DFT results

* B2NP (P-4m2), at 2 GPa: DFT-PBEsol mean atomic volume 8 Å³/atom
* AgIr7 (P4/mmm): r2SCAN+SOC E_f 0.1 eV per atom
* SnCdTe2 (P3m1), +3% biaxial strain in the (0001) plane: hybrid DFT (HSE06) calculated bandgap energy 0.3 eV
* orthorhombic ordered In0.6Al0.4P (Imm2, orthorhombic): DFT (LDA) me* 0.11 m_0
* hexagonal Mo3Ru5 (P-6m2, hexagonal): DFT-PBEsol electrical resistivity at 300 K 19 μΩ·cm
* monoclinic Sb2S3 (diantimony trisulfide) (P2_1/c, monoclinic), +0.8% biaxial strain in the (010) plane: r2SCAN+D3(BJ) E_strain 0.713 meV/atom, ⟨σ∥⟩ (tension positive) 0.546 GPa
* rhombohedral ordered Cd0.75Hg0.25Te (R3m, rhombohedral), +0.75% uniaxial strain along [1-100]: Stillinger-Weber (force field) E_strain 0.300 meV/atom, σ (uniaxial, tension positive) 0.375 GPa
* rhombohedral FeInF6 (R-3, rhombohedral): DFT-PBEsol (remark: not the ground state; doubtful) hole conductivity effective mass (directional harmonic mean) 1.911 m_0
* Cu2ZnSiS4 (Pc), -0.75% biaxial strain in the (001) plane: DFT (r2SCAN) cell length a 6.066 Å, b-axis length 6.321 Å, lattice constant c 9.581 Å, density 4.072 g/cm³, nearest-neighbor distance averaged over all atoms 2.196 Å, shortest Si–neighbor distance in the first coordination shell 2.139 Å; vs measured: Cu2ZnSiS4 (Pc): a = 6.134 Å (synchrotron powder X-ray diffraction, on the paper's own axes); unstrained Cu2ZnSiS4 (α, orthorhombic): density = 3.964 g/cm³ (X-ray density)
* trigonal LaCu2InO4 (P-3m1, trigonal), +1.5% biaxial strain in the (0001) plane: DFT-PBEsol lowest ω_opt(Γ) (< 0 if imaginary) 28.78 cm^-1
* tetragonal Mg4AuTl (I422, tetragonal): DFT (r2SCAN) lowest ω_opt(Γ) (< 0 if imaginary) 50.49 cm^-1
* orthorhombic BaRu2P2 (Fmmm, orthorhombic): PBEsol+DMFT largest paramagnetic-state d-shell local moment at long times 0.034 μ_B, maximum short-time (τ = 0) d-shell moment 1.436 μ_B, quasiparticle mass renormalisation 1.091
* trigonal Bi4Sb2S3 (P-3m1, trigonal), +1.5% biaxial strain in the (0001) plane: HSE06+D3 mean atomic volume 29 Å³/atom
* Pb2TeBr2 (C2/m): PBE0-1/3 calculated bandgap energy 3.2 eV
* tetragonal InSn (P4/mmm, tetragonal), +2% uniaxial strain along [100]: optPBE-vdW (remark: doubtful: the k-mesh, or the interpolation on it, may be too coarse) E_strain 1.998 meV/atom, σ (uniaxial, tension positive) 0.920 GPa
* rhombohedral Al5P2As2N (R3m, rhombohedral): PET-OMat-S (machine-learned potential) mean atomic volume 20 Å³/atom
* Ga3Al2N5 (I-4m2), at 4 GPa: DFT (r2SCAN) mean atomic volume 11 Å³/atom
* Ga3AlN4 (P-43m), +0.8% uniaxial strain along [001]: MACE-MPA-0 (machine-learned potential) E_strain 0.329 meV/atom, σ (uniaxial, tension positive) 1.177 GPa
* orthorhombic K2Li4BiSb (Pmm2, orthorhombic): hybrid DFT (HSE06) cell length a 4.803 Å, b-axis length 7.137 Å, lattice constant c 6.600 Å, density 3.205 g/cm³, nearest-neighbor distance averaged over all atoms 2.976 Å, shortest K–neighbor distance in the first coordination shell 3.513 Å
* orthorhombic Al2TaAsO8 (Cmmm, orthorhombic): DFT-PBEsol (remark: doubtful) average ε∞ 4.588, n∞ (orientational average) 2.142
* cubic MgPd2Al (Fm-3m, cubic): DFT-PBEsol mean atomic volume 15 Å³/atom
* cubic Na3TeF (Pm-3m, cubic), +2.4% uniaxial strain along [111]: r2SCAN+D4 E_strain 2.007 meV/atom, σ (uniaxial, tension positive) 1.315 GPa
* orthorhombic dicadmium stannate, +0.75% uniaxial strain along [001]: GW (G0W0 from HSE06) calculated bandgap energy 2.1 eV
* Pd5Co (P4/mmm): PET-OMat-S (machine-learned potential) (remark: not the ground state) c44 76.62 GPa, maximum zone-centre phonon frequency ω_max of the modelled cell 229.5 cm^-1, Voigt-Reuss-Hill Poisson ratio ν_VRH 0.337, speed of sound (longitudinal, polycrystalline) 4.556 km s⁻¹, transverse elastic wave velocity in the polycrystal 2.261 km s⁻¹, θD^el 308.9 K
* monoclinic Au2CdGeS3Se (Cm, monoclinic): DFT (r2SCAN) E_f -0.3 eV per atom
* Cs2Mn4Se3S (Amm2): DFT-PBEsol (remark: not the ground state) speed of sound (longitudinal, polycrystalline) 4.266 km s⁻¹, transverse elastic wave velocity in the polycrystal 2.464 km s⁻¹, θD^el 298.4 K
* ZnHgTe2 (P3m1), -1.5% biaxial strain in the (11-20) plane: hybrid DFT (HSE06) mean atomic volume 32 Å³/atom
* cubic Mn2CrSn (F-43m, cubic): DFT-PBEsol (remark: doubtful) net spin moment 0.0 Bohr magnetons per atom
* rutile-type zirconium(IV) oxide (P4_2/mnm, tetragonal), at 8 GPa: mTASK calculated Eg^dir 5.343 eV; vs measured: ZrO2 (monoclinic, P21/c) at ambient pressure: smallest direct gap = 5.3 eV (electron energy loss spectroscopy)
* rhombohedral SrIn2P2 (R-3m, rhombohedral): DFT (r2SCAN) mean atomic volume 26 Å³/atom; vs measured: SrIn2P2 (P63/mmc): volume = 25.86 Å³/atom (90 K, diffraction)
* HfMoGe (Pnma), +1.5% biaxial strain in the (100) plane: DFT (r2SCAN) (remark: without LO-TO splitting) highest optical phonon frequency at Γ 295 cm^-1
* tetragonal HfIr2Ga (I4/mmm, tetragonal), -0.8% biaxial strain in the (001) plane: hybrid DFT (HSE06) lowest ω_opt(Γ) (< 0 if imaginary) 127.6 cm^-1